Computed values

1. indium monoselenide, sheet: PBE0@PBE calculated band gap 2.86 eV
2. molybdenum disulfide, sheet, in-plane ε_xx = ε_yy = +1%: r²SCAN+rVV10 work function 6.00 eV
3. NaSbO3 in P4/mbm: PBE (remark: doubtful; without LO-TO splitting) highest zone-center phonon 678 cm-1
4. In2GaP3 in I-4m2, -3% biaxial strain in the (001) plane, other dimensions held: r2SCAN energy relative to the unstrained cell 23.75 meV/atom, mean in-plane stress, positive in tension -5.631 GPa
5. cubic aluminum phosphide, [110] axis strained uniaxially by +1.6%: PBE calculated band gap 1.48 eV [experiment: unstrained AlP (F-43m): band gap = 2.45 eV (300 K, indirect absorption edge)]
6. wurtzite Si0.5Ge0.5, [0001] axis strained uniaxially by -3.6%: LDA volume 20.0 Å³/atom
7. monoclinic InGa4AlN6 in Cm: MACE-MPA-0 (machine-learned potential) formation energy -0.57 eV/atom
8. trigonal WTaS2Se2 in P3m1, keeping the WVS2Se2 lattice: optB88-vdW density of states within about 0.4 eV of the Fermi level 0.351 states/eV per atom